When Sn₄As₃ (R-3m, #166) is calculated with HSEsol, the formation energy from the elements is -0.06 eV per atom.
We ran r²SCAN0 on Zn₂P₂S₆ (C2/m, #12) and found that its formation energy from the elements is -0.59 eV per atom.
We ran rVV10 on SmCrO3 (Pnma) and found that its formation energy from the elements is -2.98 eV per atom.
When AgAsSe₂ (R-3m, #166) is calculated with B3LYP, the formation energy from the elements is 0.00 eV per atom. Measurements on AgAsSe2 (phase not stated) find a formation enthalpy of -54.4 kJ/mol, or -0.141 eV/atom (298 K, EMF).
We ran HSE06 on Ga₃Rh (P4₂/mnm, #136) and found that its formation energy from the elements is -0.58 eV per atom. Experiment gives it a formation enthalpy of -179 kJ/mol (by direct synthesis calorimetry).
When CdI2-type HfTe₂ is calculated with revPBE+D3, the formation energy from the elements is -0.82 eV per atom.
We ran PBE+D3 on lorandite (TlAsS₂) (remark: D3 may have made this false) and found that its formation energy from the elements is -0.28 eV per atom.
When VLaO₄ (P2₁/c, #14) is calculated with revPBE+D3, the formation energy from the elements is -2.92 eV per atom.
We ran r²SCAN-L on Cr3Si-type AlMo₃ and found that its formation energy from the elements is -0.25 eV per atom.
We ran r²SCAN+D4 on BiCu3O2(SeO3)2Cl (Pmmn) and found that its formation energy from the elements is -0.96 eV per atom.
When VMoO5 (P4/n) is calculated with PBE, the formation energy from the elements is -2.15 eV per atom.
We ran revTPSS on daubréelite (Cr₂FeS₄) and found that its formation energy from the elements is -0.61 eV per atom. Measurements on it find a formation enthalpy of -566.8 kJ/mol, or -0.8392 eV/atom (daubreelite, 298.15 K).
We ran HSEsol on Ba₃P₃O₁₀Cl (Pca2₁, #29) and found that its formation energy from the elements is -2.91 eV per atom.
When Cd₂EuP₂ (P-3m1, #164) is calculated with revPBE, the formation energy from the elements is -0.61 eV per atom.
We ran LDA on lanthanum orthoferrite (FeLaO₃) and found that its formation energy from the elements is -2.72 eV per atom. In experiments on FeLaO3 (Pnma), the formation enthalpy is -1351 kJ/mol (compiled experimental thermochemistry).
When orpiment (As₂S₃) is calculated with BEEF-vdW, the formation energy from the elements is -0.15 eV per atom. Experimentally, it has a formation enthalpy of -91.61 kJ/mol (298 K, fluorine bomb calorimetry).
When Be2C (Fm-3m) is calculated with r²SCAN+rVV10, the formation energy from the elements is -0.30 eV per atom. As measured, it has a formation enthalpy of -117.2 kJ/mol (298 K).
We ran HSE06 on pyrite-type OsS₂ and found that its formation energy from the elements is -0.54 eV per atom. In the lab, it shows a formation enthalpy of -146.4 kJ/mol (298 K).
We ran PET-OMATPES (a learned potential that was trained on r²SCAN), at its own relaxed structure and not DFT's on A15 IrV₃ and found that its formation energy from the elements is -0.55 eV per atom.
When AuBe5-type Ni₅Zr (F-43m, #216) is calculated with RPBE, the formation energy from the elements is -0.32 eV per atom. As measured, it has a formation enthalpy of -210 kJ/mol.
When YbCl2 (Pbca) is calculated with HSE06, corrected for spin-orbit coupling, the formation energy from the elements is -2.46 eV per atom. Experimentally, YbCl2 (Pbca) has a formation enthalpy of -184.5 kcal/mol (298 K, solution calorimetry).
We ran rev-vdW-DF2 on pyrochlore Ti₂Y₂O₇ (Fd-3m, #227) and found that its formation energy from the elements is -3.54 eV per atom. In the lab, it shows a formation enthalpy of -3874 kJ/mol (298 K).
When Gd(NO3)(OH)2 (P21) is calculated with PBE, the formation energy from the elements is -1.49 eV per atom.
When MoPt (Pmma) is calculated with MACE-MPA-0 (a learned potential that was trained on PBE), at its own relaxed structure and not DFT's, the formation energy from the elements is -0.33 eV per atom.
We ran rev-vdW-DF2 on MnWO4 (P2/c) and found that its formation energy from the elements is -2.11 eV per atom. As measured, it has a formation enthalpy of -1306 kJ/mol (298 K).
When CdI2-type MgI₂ is calculated with vdW-DF-cx, the formation energy from the elements is -1.09 eV per atom. Experiment gives it a formation enthalpy of -360.1 kJ/mol (298 K).
When Fe₂Ta (P6₃/mmc, #194) is calculated with PBEsol, the formation energy from the elements is -0.25 eV per atom. Measurements on it find a formation enthalpy of -57.8 kJ/mol.
We ran PBEsol on BiO(IO3) (Pca21) and found that its formation energy from the elements is -0.84 eV per atom.
We ran vdW-DF-cx on TiCl₄ (P2₁/c, #14) and found that its formation energy from the elements is -1.73 eV per atom.
We ran SCAN on aragonite-type PbCO₃ and found that its formation energy from the elements is -1.47 eV per atom. When PbCO3 (Pnma) is measured, the formation enthalpy is -700 kJ/mol (cerussite, 298 K).
When EuBiW2O9 (Pnma) is calculated with r²SCAN+rVV10, corrected for spin-orbit coupling, the formation energy from the elements is -2.38 eV per atom.
We ran revPBE on V₂ZnBa₂O₈ (P2₁/c, #14) and found that its formation energy from the elements is -2.49 eV per atom.